crystal & symmetry & case & method & remark & result & measured \\
\hline
PdNiGeSi & Pm & ε_[100] = +0.8%, uniaxial & PBEsol & - & mean density of states in a window of roughly ±0.2 eV centred on E$_F$ 0.299 states/eV per atom & - \\
Hf2Nb3C5 & R-3m & - & PBEsol & - & mean density of states in a window of roughly ±0.2 eV centred on E$_F$ 0.303 states/eV per atom & - \\
BaGe & Cmcm & on the lattice of BaPb & LDA & - & mean density of states in a window of roughly ±0.2 eV centred on E$_F$ 0.325 states/eV per atom & - \\
L12 LaPd3 & Pm-3m & - & r2SCAN & - & mean density of states in a window of roughly ±0.2 eV centred on E$_F$ 0.230 states/eV per atom; average Fermi velocity 7.897 10⁵ m/s; G$_{VRH}$ 48.78 GPa; aggregate Young's modulus Y (VRH) 128.8 GPa; C11 181.0 GPa; C12 88.90 GPa & - \\
rhombohedral CN4Nb4W & R3m & - & PBEsol & - & mean density of states in a window of roughly ±0.2 eV centred on E$_F$ 0.426 states/eV per atom & - \\
LiAgSnSb2 & P-4m2 & - & PBEsol & - & mean density of states in a window of roughly ±0.2 eV centred on E$_F$ 0.172 states/eV per atom & - \\
fluorite-type PtAl2 & Fm-3m & - & rSCAN & - & mean density of states in a window of roughly ±0.2 eV centred on E$_F$ 0.374 states/eV per atom; average Fermi velocity 10.42 10⁵ m/s & - \\
1T-PtSe2 & P-3m1 & -2.25% biaxial strain in the (0001) plane, other dimensions held & PBE+D3(BJ) & - & mean density of states in a window of roughly ±0.2 eV centred on E$_F$ 0.246 states/eV per atom; average Fermi velocity 4.906 10⁵ m/s; energy relative to the unstrained structure 16.83 meV per atom; mean biaxial stress (tension positive) -6.253 GPa & - \\
Ag3P & Pmm2 & - & LDA & - & mean density of states in a window of roughly ±0.2 eV centred on E$_F$ 0.305 states/eV per atom & - \\
PtPd2TiSi4 & Pm & on the lattice of PtPd2NiSi4 & PBE & - & mean density of states in a window of roughly ±0.2 eV centred on E$_F$ 0.543 states/eV per atom & - \\
NbCrSi & P$\bar{6}$2m & - & PBE & - & mean density of states in a window of roughly ±0.2 eV centred on E$_F$ 0.553 states/eV per atom & - \\
bismuth(I) iodide & Pm$\bar{3}$m & - & LDA & doubtful & mean density of states in a window of roughly ±0.2 eV centred on E$_F$ 0.744 states/eV per atom & - \\
Co & Fm-3m & +0.5% uniaxial strain along [111] & WC & - & mean density of states in a window of roughly ±0.2 eV centred on E$_F$ 1.123 states/eV per atom; average Fermi velocity 3.870 10⁵ m/s; spin polarization ratio near the Fermi energy -73.36 %; maximum atom-resolved spin moment 1.733 μB; energy relative to the unstrained structure 0.255 meV per atom; σ (uniaxial, tension positive) 2.084 GPa & Co (cubic close-packed (fcc), nanocrystalline, Fm-3m): ordered moment 1.8 μB (film, 21.6 nm, for Co, 300 K, SQUID magnetometry) \\
cubic monostrontium ruthenate & - & - & PBEsol & - & mean density of states in a window of roughly ±0.2 eV centred on E$_F$ 0.542 states/eV per atom; spin polarization ratio near the Fermi energy 6.12 %; maximum atom-resolved spin moment 0.987 μB & SrRuO3 (perovskite, Pnma): ordered moment 1.4 μB (for Ru, neutron diffraction) \\
ZrSnSe4 & P2/m & +3% biaxial strain in the (100) plane & PBE+D3(BJ) & doubtful: the k-mesh, or the interpolation on it, may be too coarse & mean density of states in a window of roughly ±0.2 eV centred on E$_F$ 0.235 states/eV per atom & - \\
nickel monosilicide & Pnma & lattice parameters set to NiGe values & PBEsol & - & mean density of states in a window of roughly ±0.2 eV centred on E$_F$ 0.279 states/eV per atom & - \\
Ag$_5$CuSn$_2$ & Pmm2 & -1% (100) biaxial strain & revTPSS & - & mean density of states in a window of roughly ±0.2 eV centred on E$_F$ 0.249 states/eV per atom & - \\
Li$_2$AuGa & F$\bar{4}$3m & - & PW91 & - & mean density of states in a window of roughly ±0.2 eV centred on E$_F$ 0.304 states/eV per atom; average Fermi velocity 10.12 10⁵ m/s & - \\
AlB2-type zirconium boride & - & -2.4% (0001) biaxial strain & PBEsol & - & mean density of states in a window of roughly ±0.2 eV centred on E$_F$ 0.097 states/eV per atom & - \\
ZrSi2-type hafnium disilicide & - & - & r2SCAN & - & mean density of states in a window of roughly ±0.2 eV centred on E$_F$ 0.233 states/eV per atom & - \\
ZrW$_2$N$_3$ & Immm & - & PBE & - & mean density of states in a window of roughly ±0.2 eV centred on E$_F$ 0.461 states/eV per atom & - \\
D0a NbNi$_3$ & - & -2% (001) biaxial strain & PBE & - & mean density of states in a window of roughly ±0.2 eV centred on E$_F$ 0.638 states/eV per atom; energy relative to the unstrained structure 11.71 meV per atom; mean biaxial stress (tension positive) -7.411 GPa & - \\
CdSe & P63/mmc & - & PBEsol & - & mean density of states in a window of roughly ±0.2 eV centred on E$_F$ 0.025 states/eV per atom; ΔE relative to the WZ phase 122.2 meV per atom & - \\
InB$_2$N$_2$As & P3m1 & - & r2SCAN+D3(BJ) & - & mean density of states in a window of roughly ±0.2 eV centred on E$_F$ 0.122 states/eV per atom & - \\